Simulation summary

| formula | space group | functional | remark | result | observed |
|---|---|---|---|---|---|
| Co1 Ta1 Zn2 | F-43m, No. 216 | r2SCAN | - | largest site-resolved magnetic moment 0.92 μB; saturation magnetic polarisation J_s 0.00 T; magnitude of the spin polarisation P at the Fermi energy 0.00 %; energetic preference for ferromagnetism over the lowest-lying alternative ordering -36.9 meV per magnetic atom | - |
| Ga15 Mo1 N16 | Cm, No. 8 | r2SCAN | - | largest site-resolved magnetic moment 1.39 μB; saturation magnetic polarisation J_s 0.09 T | - |
| Bi2NiGeO6 | R3 | r2SCAN | - | largest site-resolved magnetic moment 1.64 μB; saturation magnetic polarisation J_s 0.00 T; energetic preference for ferromagnetism over the lowest-lying alternative ordering -10 meV per magnetic atom | - |
| Eu1 K1 Si1 | Cmcm, No. 63 | r2SCAN+rVV10 | - | largest site-resolved magnetic moment 6.85 μB; saturation magnetic polarisation J_s 0.76 T; magnitude of the spin polarisation P at the Fermi energy 62 %; energetic preference for ferromagnetism over the lowest-lying alternative ordering 8 meV per magnetic atom | - |
| Ca4 Ni13 | R-3m, No. 166 | r2SCAN | the magnetic order is undecided | largest site-resolved magnetic moment 0.58 μB; saturation magnetic polarisation J_s 0.00 T; magnitude of the spin polarisation P at the Fermi energy 0.00 %; energetic preference for ferromagnetism over the lowest-lying alternative ordering -1 meV per magnetic atom | - |
| FeRh3 | Pm-3m | r2SCAN | - | largest site-resolved magnetic moment 3.36 μB; saturation magnetic polarisation J_s 0.00 T; magnitude of the spin polarisation P at the Fermi energy 0.00 %; energetic preference for ferromagnetism over the lowest-lying alternative ordering -17 meV per magnetic atom | - |
| Cr4 P4 Sr3 | I4/mmm, No. 139 | r2SCAN+rVV10 | - | largest site-resolved magnetic moment 2.81 μB; saturation magnetic polarisation J_s 0.00 T; magnitude of the spin polarisation P at the Fermi energy 0.00 %; energetic preference for ferromagnetism over the lowest-lying alternative ordering -213 meV per magnetic atom | - |
| Fe5Ir4Al | Cmmm | r2SCAN | - | largest site-resolved magnetic moment 3.36 μB; saturation magnetic polarisation J_s 1.65 T; magnitude of the spin polarisation P at the Fermi energy 44 %; energetic preference for ferromagnetism over the lowest-lying alternative ordering 12 meV per magnetic atom | - |
| Al16 Gd6 O48 Si3 Y6 | R3, No. 146 | r2SCAN | the magnetic order is undecided | largest site-resolved magnetic moment 6.87 μB; saturation magnetic polarisation J_s 0.00 T; energetic preference for ferromagnetism over the lowest-lying alternative ordering 0.0 meV per magnetic atom | - |
| Ti7C4Bi3 | Immm | PBEsol | the magnetic order is undecided | largest site-resolved magnetic moment 0.13 μB; saturation magnetic polarisation J_s 0.02 T; magnitude of the spin polarisation P at the Fermi energy 7 %; energetic preference for ferromagnetism over the lowest-lying alternative ordering 2 meV per magnetic atom | - |
| In4 Mo5 Nb7 O24 | Amm2, No. 38 | r2SCAN | the magnetic order is undecided | largest site-resolved magnetic moment 0.09 μB; saturation magnetic polarisation J_s 0.01 T; magnitude of the spin polarisation P at the Fermi energy 21 % | - |
| double perovskite Ba2NiMoO6 | - | r2SCAN+U | - | largest site-resolved magnetic moment 1.72 μB; saturation magnetic polarisation J_s 0.00 T; energetic preference for ferromagnetism over the lowest-lying alternative ordering -14 meV per magnetic atom | ordered moment 2.04 μB (for Ni, neutron powder diffraction) |
| Hf2CoBi | P4/nmm | r2SCAN | the magnetic order is undecided | largest site-resolved magnetic moment 1.52 μB; saturation magnetic polarisation J_s 0.13 T; magnitude of the spin polarisation P at the Fermi energy 29 %; energetic preference for ferromagnetism over the lowest-lying alternative ordering 0.0 meV per magnetic atom | - |
| N6 Ti3 V2 | P2_1/m, No. 11 | r2SCAN | - | largest site-resolved magnetic moment 0.95 μB; saturation magnetic polarisation J_s 0.00 T; magnitude of the spin polarisation P at the Fermi energy 0.00 %; energetic preference for ferromagnetism over the lowest-lying alternative ordering -19 meV per magnetic atom | - |
| Ni1 S8 V4 | C2/m, No. 12 | r2SCAN | - | largest site-resolved magnetic moment 1.38 μB; saturation magnetic polarisation J_s 0.00 T; energetic preference for ferromagnetism over the lowest-lying alternative ordering -5 meV per magnetic atom | - |
| Al2 Co1 Te4 | P-3m1, No. 164 | r2SCAN+rVV10 | the magnetic order is undecided | largest site-resolved magnetic moment 1.23 μB; saturation magnetic polarisation J_s 0.06 T; magnitude of the spin polarisation P at the Fermi energy 100 %; energetic preference for ferromagnetism over the lowest-lying alternative ordering 1 meV per magnetic atom | - |
| B3 Fe10 Ga1 | Fm-3m, No. 225 | r2SCAN | - | largest site-resolved magnetic moment 2.57 μB; saturation magnetic polarisation J_s 1.83 T; magnitude of the spin polarisation P at the Fermi energy 26 %; energetic preference for ferromagnetism over the lowest-lying alternative ordering 163 meV per magnetic atom | - |
| B4 Cr1 Mg1 | Immm, No. 71 | r2SCAN | - | largest site-resolved magnetic moment 2.00 μB; saturation magnetic polarisation J_s 0.00 T; magnitude of the spin polarisation P at the Fermi energy 0.00 %; energetic preference for ferromagnetism over the lowest-lying alternative ordering -80 meV per magnetic atom | - |
| Cu2Cr3IrSe8 | P4332 | r2SCAN | - | largest site-resolved magnetic moment 2.86 μB; saturation magnetic polarisation J_s 0.33 T; magnitude of the spin polarisation P at the Fermi energy 8 %; energetic preference for ferromagnetism over the lowest-lying alternative ordering 20 meV per magnetic atom | - |
| O24 Pb8 Tc1 Th1 Zr6 | R3, No. 146 | r2SCAN | the magnetic order is undecided | largest site-resolved magnetic moment 1.69 μB; saturation magnetic polarisation J_s 0.06 T | - |
| Fe3 Ge2 Sn1 | P6/mmm, No. 191 | PBEsol | - | largest site-resolved magnetic moment 1.30 μB; saturation magnetic polarisation J_s 0.00 T; magnitude of the spin polarisation P at the Fermi energy 0.00 %; energetic preference for ferromagnetism over the lowest-lying alternative ordering -11 meV per magnetic atom | - |
| B16 Bi8 Fe7 La1 O48 | P-1, No. 2 | r2SCAN+U | the magnetic order is undecided | largest site-resolved magnetic moment 4.08 μB; saturation magnetic polarisation J_s 0.07 T; energetic preference for ferromagnetism over the lowest-lying alternative ordering -7 meV per magnetic atom | - |
| Au1 Gd3 O6 | P-1, No. 2 | r2SCAN | - | largest site-resolved magnetic moment 6.86 μB; saturation magnetic polarisation J_s 0.00 T; energetic preference for ferromagnetism over the lowest-lying alternative ordering -4 meV per magnetic atom | - |
| CoNiGe2 | Pmn21 | r2SCAN | the magnetic order is undecided | largest site-resolved magnetic moment 0.47 μB; saturation magnetic polarisation J_s 0.00 T; magnitude of the spin polarisation P at the Fermi energy 0.00 %; energetic preference for ferromagnetism over the lowest-lying alternative ordering -4 meV per magnetic atom | - |
| O6 Tc1 V3 | R3, No. 146 | r2SCAN+U | - | largest site-resolved magnetic moment 1.72 μB; saturation magnetic polarisation J_s 0.00 T; energetic preference for ferromagnetism over the lowest-lying alternative ordering -169 meV per magnetic atom | - |
| Fe5 Pd7 | C2/m, No. 12 | r2SCAN | - | largest site-resolved magnetic moment 3.42 μB; saturation magnetic polarisation J_s 1.23 T; magnitude of the spin polarisation P at the Fermi energy 61 %; energetic preference for ferromagnetism over the lowest-lying alternative ordering 29 meV per magnetic atom | - |
| B4 Co4 Lu1 | P4_2/n, No. 86 | r2SCAN | the magnetic order is undecided | largest site-resolved magnetic moment 0.28 μB; saturation magnetic polarisation J_s 0.00 T; magnitude of the spin polarisation P at the Fermi energy 0.00 %; energetic preference for ferromagnetism over the lowest-lying alternative ordering -1 meV per magnetic atom | - |
| Y5W4Mo2O26 | P-1 | r2SCAN+U | the magnetic order is undecided | largest site-resolved magnetic moment 0.72 μB | - |
| Mn3 Nb8 O16 | Pmna, No. 53 | r2SCAN | - | largest site-resolved magnetic moment 4.10 μB; saturation magnetic polarisation J_s 0.48 T; magnitude of the spin polarisation P at the Fermi energy 63 %; energetic preference for ferromagnetism over the lowest-lying alternative ordering 7.1 meV per magnetic atom | - |
| As2 Co2 Cs2 Ni5 O14 | P-1, No. 2 | r2SCAN+U+rVV10 | the magnetic order is undecided | largest site-resolved magnetic moment 1.69 μB; saturation magnetic polarisation J_s 0.21 T; energetic preference for ferromagnetism over the lowest-lying alternative ordering -28 meV per magnetic atom | - |
| B1 Ni4 Sr1 | Imma, No. 74 | r2SCAN | the magnetic order is undecided | largest site-resolved magnetic moment 0.52 μB; saturation magnetic polarisation J_s 0.06 T; magnitude of the spin polarisation P at the Fermi energy 41 %; energetic preference for ferromagnetism over the lowest-lying alternative ordering 2 meV per magnetic atom | - |
| Lu1 O4 Pu1 | C2/m, No. 12 | r2SCAN | - | largest site-resolved magnetic moment 2.87 μB; saturation magnetic polarisation J_s 0.48 T; energetic preference for ferromagnetism over the lowest-lying alternative ordering 1 meV per magnetic atom | - |